Computed values

Compound, Symmetry, System, Method, Theoretical band-gap energy [eV], expt.
Bi3Sb2S, P-3m1, -, hybrid DFT (HSE06), 0.00, -
rhombohedral RaSnCl₆ (radium tin chloride), No. 148, -, HSEsol, 3.88, -
Ca2CuO3, Immm, -, v2-sregTM, 0.00, band gap = 1.7 eV (electron spectroscopy)
SrPb3S4, R-3m, +0.5% uniaxial strain along [1-100], DFT (PBEsol), 0.76, -
RhCu, P4/nmm, -, hybrid DFT (HSE06), 0.00, -
rhombohedral Mg-Au-Al compound Mg₂AuAl₃, No. 166, -, hybrid DFT (HSE06), 0.00, -
Cd2Hg2ZnTe5, Imm2, -, DFT (LDA), 0.33, -
orthorhombic AlGa₃PAs₃, No. 25, -, GW (G0W0 from HSE06), 2.14, -
Mg3Hf2TiIr3Al3, Imm2, -0.75% biaxial strain in the (001) plane, DD-PBE0, 1.29, -
cubic LaPtSb (lanthanum platinum antimonide), No. 216, on the lattice of LaNiSb, HSEsol, 1.07, -
monoclinic Sn₂HfF₈ (tin hafnium fluoride), No. 12, -, rVV10, 3.83, -
tetragonal Be₂CuGaS₄ (beryllium copper gallium sulfide), No. 121, -, evGW0@PBEsol, 3.46, -
rhombohedral Bi₂O₃ (bismuth oxide), No. 167, -, hybrid DFT (HSE06), 3.41, Bi2O3 (phase not stated): band gap = 2.8 eV (n-type)
rhombohedral KAgF₆ (potassium silver fluoride), No. 166, at 1.5 GPa, DFT (PBEsol), 1.40, -
tetragonal Y₂LaInO (yttrium lanthanum indium oxide), No. 123, on the lattice of Y2ScInO, hybrid DFT (HSE06), 0.00, -
Al2PSb, R3m, +0.75% uniaxial strain along [0001], hybrid DFT (HSE06), 0.98, -
SiSn, P-6m2, +2% biaxial strain in the (0001) plane, M06-SX, 0.37, -
hexagonal BN, -, +2.4% shear strain between [11-20] and [0001], SCAN, 4.69, "unstrained BN (hexagonal, P63/mmc): band gap = 6.4 eV (approximate)"
orthorhombic Rb₂Se (rubidium selenide), No. 43, on the lattice of Cs2Se, hybrid DFT (HSE06), 2.19, -
Ag2ZnSiS2TeSe, Cm, -, r²SCAN+SOC, 0.62, -
tetragonal GaIn₂SbAs₂, No. 119, -, DFT (PBEsol), 0.00, -
Li3LaSb2, P-3m1, -, hybrid DFT (HSE06), 0.39, -
MoN2F4, P-1, at 2 GPa, N12-SX, 2.02, -
rhombohedral Sc₃Al₂N₅ (scandium aluminum nitride), No. 166, +3% biaxial strain in the (0001) plane, DFT (LDA), 0.34, -